First-principles data

crystal  symmetry  experimental value  theory  energy of formation [eV/atom]
hexagonal hafnium diboride  P6/mmm  formation enthalpy -323.3 kJ/mol (298 K, Langmuir evaporation near 2600 K)  PBEsol on rescaled r²SCAN geometries  -1.1